At the PET-OMat-S (machine-learned potential) level, Au1 Fe2 Zr3 [P4/mmm] shows a K<sub>0</sub> of 132 GPa.
According to HSE06, Cu1 O6 V2 [P-1] (+2% uniaxial strain along [001]) has a magnetization M of 0.1 Bohr magnetons per atom.
At the LDA level, C<sub>4</sub>H<sub>5</sub>N<sub>3</sub>O<sub>2</sub> [P1] (at 3 GPa) shows a computed bandgap energy of 2.0 eV.
At the PET-OMat-S (machine-learned potential) level, N4 Nb1 V2 Zr1 [P4/mmm] shows an atomic volume of 10 Å3/atom.
At the PBEsol+U level, Cs2 O4 U1 [Cmmm] shows an atomic volume of 26 Å3/atom.
According to PBEsol, C2 Si1 Ti1 [P6<sub>3</sub>mc] has an electron band mass of 0.36 m_0.
At the HSE06+D3(BJ) level, C<sub>6</sub>H<sub>9</sub>FO<sub>4</sub> [P2<sub>1</sub>2<sub>1</sub>2<sub>1</sub>] (at 4 GPa) (remark: doubtful: the cell isn't fully relaxed) shows a computed minimum vertical band gap of 5.950 eV.
At the EAM (force field) level, Cu1 Fe1 Pd3 [Cmcm] shows a K<sub>0</sub> of 169 GPa.
According to r2SCAN+rVV10, Fe4 S1 Te3 [P4mm] has a density of electronic states g(E) within roughly 0.2 eV on either side of the Fermi level of 0.682 states/eV per atom, a spin polarization around the Fermi energy of -4.36 % and a maximum local spin moment of 2.965 μB.
At the PBEsol level, Mg1 Pt3 [I4/mmm] shows an atomic volume of 15 Å3/atom. Measurements on Mg1 Pt3 (P4/mmm) find a volume of 14.00 Å³/atom (diffraction).
According to PBEsol, BaCdAsF [P4/nmm] (-0.75% uniaxial strain along [001]) (remark: doubtful) has a static relative permittivity of 19.
At the r2SCAN level, Li5 Mn1 Na3 O6 [Cmc2<sub>1</sub>] shows a magnetization M of 0.2 Bohr magnetons per atom.
At the PBEsol level, Cu11 Ir1 [P-62m] shows a density of electronic states g(E) within roughly 0.4 eV on either side of the Fermi level of 0.428 states/eV per atom.
At the MACE-MPA-0+D3(BJ) (machine-learned potential) level, C<sub>2</sub>H<sub>7</sub>N<sub>3</sub>O<sub>2</sub> [P-1] (-1.2% biaxial strain in the (010) plane) shows an atomic volume of 9 Å3/atom. When unstrained C2H7N3O2 (P-1) is measured, the volume is 7.98 Å³/atom (293 K, diffraction).
According to r2SCAN+D3(BJ), C2 Ca1 F6 O6 S2 [R-3] (-2.4% biaxial strain in the (0001) plane) has an electron band mass of 0.96 m_0.
According to HSE06, Mg3HgN2O [P4/mmm] has an electron band mass of 0.31 m_0.